Within HSE06+D3, SiH3Cl (chlorosilane) (Cmc21, no. 36) is found to have an average electron effective mass of 0.70 m_e.
Within DFT-PBEsol, AlGa3PAs3 (Pmm2, no. 25) (+3% uniaxial strain along [100], other dimensions held) is found to have a strain energy of 8.089 meV per atom and a uniaxial tensile stress (negative in compression) of 3.946 GPa.
LuInPbCl6 (P312) was studied in SevenNet-0 (machine-learned potential), where its ΔE_f equals -1.68 eV per atom.
Within r2SCAN+D3(BJ), beta-gallium(II) selenide (-0.5% uniaxial strain along [0001]) is found to have a theoretical direct band gap of 1.404 eV. Experimentally, unstrained GaSe (P63/mmc) has a smallest direct gap of 1.97 eV (powder, diffuse reflectance).
Within DFT-PBEsol, HgK4P2 (R-3m, no. 166) is found to have a ΔE_f of -0.38 eV per atom.
β-tellurium trioxide (+2.25% shear strain between [1-100] and [11-20]) was studied in TPSSh, where its theoretical E_gap equals 2.48 eV. Experimentally, unstrained TeO3 (VF3-type rhombohedral (phase I, beta-TeO3), R-3c) has a band gap of 3.25 eV (powder).
Within MVS, AuPdV2S4 (P312, no. 149) is found to have an electronic density of states near the Fermi level (within about 0.4 eV) of 0.489 states/eV per atom.
Within PET-OMAD-S (machine-learned potential), Li3PO4 (trilithium phosphate) (Pnma, no. 62) (+1% biaxial strain in the (010) plane) (remark: without LO-TO splitting) is found to have a highest-frequency Γ mode without LO–TO splitting of 1109 cm-1. Experiment gives unstrained Li3PO4 (Pnma) a highest zone-centre phonon of 1153 cm⁻¹ (powder, infrared absorption).
Zr2Sr2N5 (P4/mmm, no. 123) was studied in DFT-r2SCAN, where its elastic tensor component C33 equals 155.1 GPa, its elastic tensor component C44 equals 49.96 GPa, its ν (Hill average) equals 0.356, its longitudinal sound speed in the polycrystalline material equals 5.877 km/s, its polycrystalline transverse sound velocity equals 2.781 km/s and its elastic-constant Debye temperature T_D equals 366.4 K.
Within DFT-r2SCAN, InTe2 (P-3m1, no. 164) (-1% biaxial strain in the (10-10) plane) is found to have an electronic density of states near the Fermi level (within about 0.2 eV) of 0.550 states/eV per atom, a mean Fermi velocity ⟨v_F⟩ of 7.501 10⁵ m/s, a strain energy of 1.389 meV per atom and an avg. in-plane stress (+ = tension) of -0.725 GPa.
Within MS-PBEl, SnGaZn2 (Pmma, no. 51) (remark: doubtful) is found to have an electronic density of states near the Fermi level (within about 0.2 eV) of 0.340 states/eV per atom.
C4H12F4O2Se2Sn2 (P-1, no. 2) (at 1 GPa) was studied in HSE06+D3(BJ), where its theoretical direct band gap equals 4.935 eV and its directionally averaged hole effective mass (harmonic mean) equals 1.946 m_e.